First-principles data

Q: What does r2SCAN meta-GGA give for ZrPtGe (space group F-43m) (-4.5% biaxial strain in the (001) plane)?
A: The ρ_calc is 10.54 g/cm^3, the mean distance to the closest neighbouring atom is 2.644 angstrom, the smallest first-neighbour distance of platinum is 2.644 angstrom, the d_max from Pt to its first coordination shell is 2.644 angstrom and the relative change in the (001) interplanar spacing is 5.564 %.

Q: What does Stillinger-Weber (force field) give for ordered Zn0.5Hg0.5Se0.25Te0.75 (space group #156)?
A: The elastic constant C44 is 15.63 GPa, the Poisson's ratio (Hill) is 0.337, the longitudinal wave velocity of the polycrystalline aggregate is 3.232 km/s, the aggregate shear-wave velocity V_S is 1.603 km/s and the Θ_D (elastic) is 173.2 K.

Q: What does RPA@r²SCAN give for CaPtN (space group #123)?
A: The E_f is -0.66 eV/atom.

Task: estimate the DFT-LDA result for VO2At (space group #63).
Answer: calculated band gap E_g 0.00 eV

Task: estimate the optPBE-vdW result for MgPd2O3 (space group #71) (remark: doubtful: it includes the strain energy of another functional's geometry).
Answer: E_f -1.07 eV/atom

Task: estimate the HSE06 hybrid DFT result for ordered MgS0.5Te0.5 (space group #156) (under uniaxial strain of -2% in the [0001] direction).
Answer: lowest optical phonon frequency at Γ (imaginary shown as negative) 32.21 cm-1

Task: estimate the DFT (PBEsol) result for NaClF2 (space group P63/mmc).
Answer: low-frequency dielectric constant 7.2

Task: estimate the DFT (PBEsol) result for SrCaMgP2 (space group #36).
Answer: Θ_D (elastic) 376.2 K

Task: estimate the HSE06 hybrid DFT result for YAgAu2 (space group #123).
Answer: mean density of states in a window of roughly ±0.2 eV centred on E_F 0.485 states/eV per atom and average v_F 7.008 10⁵ m/s

Task: estimate the DD-RSH-CAM result for ordered Sn0.5Ge0.5Se0.75Te0.25 (space group #6) (under uniaxial strain of +4.5% in the [010] direction).
Answer: calculated band gap E_g 0.93 eV

Q: What does MACE-MPA-0 (machine-learned potential) give for Pb4Sb2O (space group I4/mmm)?
A: The E_f is -0.27 eV/atom.

Q: What does MACE-MPA-0 (machine-learned potential) give for Y2ScAu3O6 (space group #12)?
A: The bulk modulus B is 115 GPa.

Task: estimate the r2SCAN meta-GGA result for Ag2GeS2Te (space group #36).
Answer: hole effective mass (harmonic mean over directions) 0.236 m_e and Γ-point frequency of the computational cell's topmost phonon branch 393.2 cm-1

Task: estimate the DFT-LDA result for SnSi3 (space group Cmcm) (-2% biaxial strain in the (001) plane).
Answer: mean atomic volume 21.9 A^3/atom

Q: What does WC give for Cs2KCuF6 double perovskite (biaxially strained by -1.6% in the (111) plane)?
A: The magnetic moment per atom is 0.20 μB/atom.

Task: estimate the DFT (PBEsol) result for Pb3HgTe4 (space group #12) (remark: without LO-TO splitting).
Answer: ω_max(Γ) 110 cm-1

Q: What does DFT (PBEsol) give for PdTeSe (space group #156)?
A: The mean atomic volume is 21.4 A^3/atom.

Task: estimate the DFT (PBEsol) result for magnesium aluminate (space group #160) (remark: without LO-TO splitting).
Answer: ω_max(Γ) 759 cm-1
When MgAl2O4 (cubic spinel, Fd-3m) is measured, the highest zone-centre phonon is 768 cm⁻¹ (single crystal, confocal Raman).

Q: What does r²SCAN+D3(BJ) give for ordered TiS1.25Te0.75 (space group #156) (under uniaxial strain of +1.2% in the [11-20] direction)?
A: The mean atomic volume is 22.4 A^3/atom.

Q: What does HSE06 hybrid DFT give for Cs2PbCl2At2 (space group #139) (under 6 GPa)?
A: The mean atomic volume is 36.4 A^3/atom.

Q: What does HSE06+D3(BJ) give for ordered GaBr0.25Cl0.75 (space group #8) (remark: doubtful: it relaxed to a cell whose proportions differ from the given one's by over 8%)?
A: The calculated band gap E_g is 1.30 eV.

Q: What does DFT (PBEsol) give for Y3AgAl5 (space group #189)?
A: The E_f is -0.52 eV/atom.

Q: What does PET-OMAD-S (machine-learned potential) give for Ta3TiW4 (space group #123)?
A: The shear modulus (VRH average) is 48.10 GPa, the Hill-averaged Young's modulus is 134.4 GPa, the elastic constant C11 is 282.4 GPa, the elastic constant C12 is 184.1 GPa, the elastic constant C13 is 186.8 GPa and the elastic constant C33 is 279.6 GPa.

Q: What does DFT (PBEsol) give for In3Te (space group #166)?
A: The ρ_0λ along c is 12.13 10⁻¹⁶ Ω m².

Task: estimate the r2SCAN meta-GGA result for W2HfSi2C5 (space group #156).
Answer: mean atomic volume 12.4 A^3/atom

Task: estimate the TM result for SrMgAg5 (space group I-4m2).
Answer: mean atomic volume 20.1 A^3/atom

Q: What does DFT-LDA give for Sc2MgO4 (space group #160)?
A: The calculated E_g (direct) is 3.248 eV.

Q: What does DFT-LDA give for PtIn2 (space group Fm-3m) (+1.2% biaxial strain in the (111) plane)?
A: The mean atomic volume is 21.3 A^3/atom.
As measured, unstrained PtIn2 (Fm-3m) has a volume of 21.48 Å³/atom (diffraction).

Task: estimate the DFT (PBEsol) result for Y2RuZn2 (space group I4/mmm).
Answer: bulk modulus B 84 GPa

Q: What does DFT (PBEsol) give for Ca4NBiTe (space group #63)?
A: The mean atomic volume is 25.8 A^3/atom.

Q: What does LMBJ give for ScGaN2 (space group P4mm) (on the lattice of ScAlN2)?
A: The calculated E_g (direct) is 1.477 eV.

Task: estimate the SG4 result for K6O2S (space group P-31m) (at 3 GPa).
Answer: lowest optical phonon frequency at Γ (imaginary shown as negative) -49.97 cm-1